DFT results

rSCAN predicts that Sn₃HfS₃Se₅ in No. 156 has a calculated smallest direct gap of 1.257 eV.
In experiments on Ni2Ta (I4/mmm), the volume is 13.23 Å³/atom (diffraction). r2SCAN meta-GGA predicts that Ni₂Ta in No. 65 has an average volume per atom of 12.8 Å³ per atom.
r2SCAN meta-GGA predicts that VNi₂AgS₄ in No. 111 (uniaxial [110] strain of -1.2%) has an average volume per atom of 20.6 Å³ per atom.
RPA@r²SCAN predicts that AlPtO₄ in No. 65 has a formation energy from the elements of -1.58 eV/atom.
PET-OMat-S (machine-learned potential) predicts that Zn₂SrBa₃S₆ in No. 8 has a formation energy from the elements of -1.49 eV/atom.
PET-OMat-S (machine-learned potential) predicts that zinc-blende manganese mononitride has a formation energy from the elements of -0.40 eV/atom.
r2SCAN meta-GGA gives Be₄Te₃Se in No. 38 (+3% (010) biaxial strain, out-of-plane dimension fixed) a lowest Γ-point phonon frequency excluding acoustic modes (imaginary reported as negative) of 36.47 cm^-1.
DFT (PBEsol) predicts that W₂Nb₃ in No. 139 has a bulk modulus B0 of 233 GPa.